DFT results

compound; space group; case; measured; functional; remark; calculated minimum vertical band gap [eV]
GeBi2Te4; R-3m; sheet, 1 layer; bulk GeBi2Te4 (trigonal, R-3m): band gap = 0.19 eV; vdW-DF-cx; -; 1.150
ordered Mg0.4Cd0.4Hg0.2Te0.2Se0.8(100) slab; C2, no. 5; 14.5 Å slab; -; HSE06@PBE; doubtful: the cells may differ in a second way, such as a distortion that only some of them made, so their differences needn't come from the stated change; 1.880
Nb3VC2; P3m1; (11-20) surface, 6.2 Å film; -; HSE06; doubtful: the step to a band edge, which was taken from another method's bands, may not hold here; 0.351
wurtzite CdSe; P63mc; -; band gap = 1.74 eV (hexagonal); GLLB-SC; -; 1.520
ordered Sb2S1.5Se1.5; P2/m, no. 10; freestanding sheet, 2-layer stack; Sb2S1.5Se1.5 (alloy, Pnma): band gap = 1.33 eV (nanostructure, optical absorption); PBE+D3; -; 0.396
pyrite-type iron diselenide(001) slab; -; 8.6 Å slab; -; PBE; doubtful; 0.370
corundum-type gallium oxide(10-11) slab; -; 6.3 Å slab; bulk Ga2O3 (α (corundum), R-3c): smallest direct gap = 5.3 eV; HSE06@PBE; -; 3.986
ordered Mg0.5Zn0.5S; R3m, no. 160; -; -; HSE06@PBE; -; 3.611